Calculated properties

r2SCAN+U run on double perovskite Ca2NiO6Os finished: theoretical E_gap = 0.00 eV; vs experimental value: band gap = 0.33 eV (polycrystal, transport gap from activated four-probe dc conductivity)
the RPA on the volume (on PBEsol's orbitals) run on caesium selenide (Fm-3m) finished: volume in the random-phase approximation = 48.72 Å3/atom
DFT (r2SCAN) run on MoN2Zn (P63/mmc) finished: bulk modulus K = 276 GPa
DFT (PBE) run on A15 triniobium germanide finished: G = 57.6 GPa, E-modulus = 156 GPa